First-principles data

| Crystal | Symmetry | System | Functional | Remark | Result | measured |
|---|---|---|---|---|---|---|
| CaTiN$_{2}$ | I4$_{1}$/amd, No. 141 | - | RPA@r2SCAN | - | energy of formation -1.26 eV per atom | - |
| Ti$_{2}$CoAl$_{5}$ | P4/mmm, No. 123 | - | EAM (force field) | - | volume 16.0 Å³ per atom | - |
| SnPb$_{4}$Se$_{5}$ | R$\bar{3}$m, No. 166 | -1.2% strain applied along the [1$\bar{1}$00] axis | GGA-PBEsol | - | volume 27.9 Å³ per atom | - |
| C8H8ClNO6 | P-1 | at 2 GPa | HSE06+D3 | - | volume 9.1 Å³ per atom | C8H8ClNO6 (P-1) at ambient pressure: volume = 10.37 Å³/atom (223 K, diffraction) |
| Ba$_{5}$Zn$_{6}$ | P$\bar{6}$m2, No. 187 | - | PET-OMat-S (machine-learned potential) | - | lowest optical phonon at the zone centre (negative if imaginary) -33.20 cm⁻¹ | - |
| In$_{2}$GeS | Pmn2$_{1}$, No. 31 | pressure: 3 GPa | PET-OMat-S+D3(BJ) (machine-learned potential) | - | volume 25.8 Å³ per atom | - |
| C$_{6}$H$_{16}$Ga$_{2}$Cl$_{4}$N$_{2}$ | P$\bar{1}$, No. 2 | in the C$_{6}$H$_{16}$Al$_{2}$Cl$_{4}$N$_{2}$ lattice | HSE06+D3 | - | calculated smallest direct gap 6.421 eV | - |
| PuRh$_{3}$ | Pm$\bar{3}$m, No. 221 | +3.6% biaxial (111) strain at constant perpendicular cell length | HSE | - | calculated band gap 0.00 eV | unstrained PuRh3 (AuCu3 type, Pm-3m): band gap = 0 eV (metallic, no gap) |
| Sc$_{3}$Al | Pm$\bar{3}$m, No. 221 | - | SCAN | - | density of states within about 0.2 eV of the Fermi level 1.444 states/eV per atom; mean Fermi velocity 2.344 10⁵ m/s | - |
| MgVO$_{3}$ | Cmcm, No. 63 | - | GGA-PBEsol | - | reflectance at 589 nm 10.08 %; refractive index at 589 nm 1.895; extinction coefficient at 589 nm 0.222; refractive index at 193 nm 2.038 | - |
| InGa$_{2}$AlP$_{2}$N$_{2}$ | P2, No. 3 | uniaxially strained by +2% along [010], zero transverse strain | r²SCAN | - | density of states within about 0.2 eV of the Fermi level 0.058 states/eV per atom; energy relative to the unstrained cell 3.200 meV/atom; uniaxial stress, positive in tension 3.155 GPa | - |
| Co$_{5}$RuAl$_{6}$ | Cmmm, No. 65 | - | r²SCAN | - | density of states within about 0.4 eV of the Fermi level 0.275 states/eV per atom; shear modulus (Hill average) 142.0 GPa; Young's modulus (Hill average) 345.0 GPa; Poisson's ratio (Hill average) 0.215; longitudinal speed of sound in a polycrystal 7.678 km/s; transverse speed of sound in a polycrystal 4.626 km/s | - |
| In$_{5}$GaAs$_{2}$Sb$_{4}$ | Pm, No. 6 | +0.5% strain applied along the [010] axis | GGA-PBEsol | - | volume 25.2 Å³ per atom | - |
| AuMg₂CrN | P4/mmm, no. 123 | - | HSE | not the ground state | density of states within about 0.2 eV of the Fermi level 0.231 states/eV per atom; spin polarisation near the Fermi level 2.40 %; largest spin moment on one atom 3.221 μB | - |
| Pt$_{7}$Ni$_{5}$ | Pmm2, No. 25 | biaxial ε$_{∥}$ = -1%, (010) plane | GGA-PBEsol | - | density of states within about 0.4 eV of the Fermi level 1.442 states/eV per atom; spin polarisation near the Fermi level -38.06 %; largest spin moment on one atom 0.796 μB; energy relative to the unstrained cell 3.081 meV/atom; mean in-plane stress, positive in tension -3.496 GPa | - |
| C$_{12}$H$_{10}$Cl$_{2}$ZnN$_{2}$O$_{4}$ | P$\bar{1}$, No. 2 | - | MACE-MPA-0+D3(BJ) (machine-learned potential) | doubtful: it relaxed to a cell whose proportions differ from the given one's by over 8% | volume 10.9 Å³ per atom | - |